Calculated properties

GaInAsP in P-4m2, -0.75% strain applied along the [001] axis by DFT (r2SCAN) (remark: without LO-TO splitting) -> ω_max(Γ) 347 cm⁻¹
D022 Al3Ta, under biaxial strain of -1.5% in the (100) plane by vdW-DF3-opt2 (remark: without LO-TO splitting) -> ω_max(Γ) 362 cm⁻¹
Ga2Zr3Ti in Fmm2 by DFT (PBEsol) (remark: without LO-TO splitting) -> ω_max(Γ) 253 cm⁻¹
MgSeO4 in I-4 by DFT (PBEsol) (remark: without LO-TO splitting) -> ω_max(Γ) 886 cm⁻¹
CuPt2Sc in I4/mmm by hybrid DFT (HSE06) (remark: without LO-TO splitting) -> ω_max(Γ) 248 cm⁻¹
MgHg2PbTe4 in I-4 by hybrid DFT (HSE06) (remark: without LO-TO splitting) -> ω_max(Γ) 226 cm⁻¹
GaMnTi in I4mm by hybrid DFT (HSE06) (remark: without LO-TO splitting) -> ω_max(Γ) 346 cm⁻¹
SnMgNa2Te4 in P2/m by DFT (r2SCAN) (remark: without LO-TO splitting) -> ω_max(Γ) 217 cm⁻¹
NiTi in P21/m, +1% uniaxial strain along [100] by DFT (r2SCAN) (remark: without LO-TO splitting) -> ω_max(Γ) 258 cm⁻¹
CdSe in R3m by Stillinger-Weber (force field) (remark: without LO-TO splitting) -> ω_max(Γ) 260 cm⁻¹
TiO in P-62m, under biaxial strain of +4.5% in the (0001) plane by HSE12 (remark: without LO-TO splitting) -> ω_max(Γ) 549 cm⁻¹
GaLa2Te in Cmcm by DFT (PBEsol) (remark: without LO-TO splitting) -> ω_max(Γ) 161 cm⁻¹
Ti3InN in Pm-3m, -1% biaxial strain in the (001) plane by vdW-DF3-opt1 (remark: without LO-TO splitting) -> ω_max(Γ) 622 cm⁻¹
MgSc2SiN4 in I-42m by DFT (PBEsol) (remark: without LO-TO splitting) -> ω_max(Γ) 759 cm⁻¹
rock-salt PbSe in Fm-3m, -3.6% uniaxial strain along [111], other dimensions held by PET-OMAD-S (machine-learned potential) (remark: without LO-TO splitting) -> ω_max(Γ) 71 cm⁻¹ [experiment: unstrained PbSe (Fm-3m): zone-centre TO phonon 44 cm⁻¹ (300 K)]
VTlOBr3Cl in P1 by DFT-LDA (remark: without LO-TO splitting) -> ω_max(Γ) 815 cm⁻¹
α-PbO2-type GeO2 by PET-OMAD-S (machine-learned potential) (remark: without LO-TO splitting) -> ω_max(Γ) 778 cm⁻¹ [experiment: GeO2 (rutile-type, P42/mnm): highest zone-centre phonon 873 cm⁻¹ (300 K, micro-Raman spectroscopy)]
HfZrTiSe6 in P312 by HSE06+D3(BJ) (remark: without LO-TO splitting) -> ω_max(Γ) 284 cm⁻¹
In2Y2Se5S in Cm, -3% strain applied along the [001] axis by PET-OMat-S+D3(BJ) (machine-learned potential) (remark: without LO-TO splitting) -> ω_max(Γ) 284 cm⁻¹
TiHf2N2 in R3m by PET-MAD-S 1.6 (machine-learned potential) (remark: without LO-TO splitting) -> ω_max(Γ) 563 cm⁻¹
PbSnAg2Br6 in Cm, +2% equibiaxial strain in (001), other strain components zero by DFT (PBEsol) (remark: without LO-TO splitting) -> ω_max(Γ) 153 cm⁻¹
SnSr2Se3 in P-3m1 by DFT (PBEsol) (remark: without LO-TO splitting) -> ω_max(Γ) 179 cm⁻¹
BeCN2 in I-4m2, -1% strain applied along the [001] axis by PET-OMat-S (machine-learned potential) (remark: without LO-TO splitting) -> ω_max(Γ) 2148 cm⁻¹
VCa2AsO7 in Cm by DFT (r2SCAN) (remark: without LO-TO splitting) -> ω_max(Γ) 937 cm⁻¹
RuWNbTa in P4mm by hybrid DFT (HSE06) (remark: without LO-TO splitting) -> ω_max(Γ) 262 cm⁻¹
W3MoRu2 in Cmmm by DFT (PBEsol) (remark: without LO-TO splitting) -> ω_max(Γ) 250 cm⁻¹
AlCsC2O6 in R-3 by DFT (r2SCAN) (remark: without LO-TO splitting) -> ω_max(Γ) 1451 cm⁻¹
AuIn5S4Se4 in P-42m by PET-OMat-S (machine-learned potential) (remark: without LO-TO splitting) -> ω_max(Γ) 301 cm⁻¹
WZr2N3 in P-3m1 by DFT (PBEsol) (remark: without LO-TO splitting) -> ω_max(Γ) 546 cm⁻¹
Mg2Cd3S5 in R3m, +1.5% biaxial strain in the (0001) plane, other dimensions held by DFT (r2SCAN) (remark: without LO-TO splitting) -> ω_max(Γ) 380 cm⁻¹
TiMoSeTe3 in P3m1 by rVV10 (remark: without LO-TO splitting) -> ω_max(Γ) 278 cm⁻¹
Ta3W2 in R-3m by PET-OMAD-S (machine-learned potential) (remark: without LO-TO splitting) -> ω_max(Γ) 180 cm⁻¹